First-principles data

Within DFT (PBE), B2 CoFe (Pm-3m, No. 221) is found to have a bulk elastic modulus of 191 GPa. As measured, it has a bulk modulus of 188 GPa (300 K).

Within DFT (r2SCAN), ordered Sc0.5Ga0.5N (P4/mmm, No. 123) is found to have a bulk elastic modulus of 214 GPa.

Within DFT (PBEsol), InN (P63/mmc) is found to have a bulk elastic modulus of 166 GPa. As measured, InN (wurtzite, P63mc) has a bulk modulus of 126 GPa.

Within MACE-MPA-0 (machine-learned potential), Zr3Si3N8 (C2, No. 5) is found to have a bulk elastic modulus of 141 GPa.

Within PET-MAD-S 1.6 (machine-learned potential), ordered Hf0.5Ti0.5NbN2 (P2/m, No. 10) is found to have a bulk elastic modulus of 247 GPa.

Within DFT (PBEsol), VCoSi (F-43m) is found to have a bulk elastic modulus of 209 GPa.

Sc2AlN3 (P-3m1) (on the lattice of Sc2GaN3) was studied in PET-OMat-S (machine-learned potential), where its bulk elastic modulus equals 173 GPa.

Within SevenNet-l3i5 (machine-learned potential), NbReP (Pnma, No. 62) is found to have a bulk elastic modulus of 283 GPa.

ordered Ge0.5Si0.5O2 (Cmmm, No. 65) (constrained to the ZrSiO4 lattice) was studied in DFT (PBE), where its bulk elastic modulus equals 67 GPa.

Within PET-MAD-S 1.6 (machine-learned potential), SeTiO4 (Cmmm, No. 65) is found to have a bulk elastic modulus of 162 GPa.

Within MACE-MPA-0 (machine-learned potential), GeTi3O8 (C2/m) is found to have a bulk elastic modulus of 198 GPa.

Pd2CuAg (C2/m, No. 12) was studied in EAM (force field), where its bulk elastic modulus equals 158 GPa.

ordered MgS0.5Se0.5 (R-3m, No. 166) was studied in DFT (PBEsol), where its bulk elastic modulus equals 72 GPa.

NaBr (P63/mmc, No. 194) (initialized in the P-62m phase) was studied in revPBE, where its bulk elastic modulus equals 17 GPa. Measurements on NaBr (Fm-3m) find a bulk modulus of 20.5 GPa.

Within EAM (force field), Au is found to have a bulk elastic modulus of 146 GPa. Experimentally, it has a bulk modulus of 171 GPa (fcc, 298 K, from elastic constants).

Bi2ZrWO8 (C2) was studied in MACE-MPA-0 (machine-learned potential), where its bulk elastic modulus equals 92 GPa.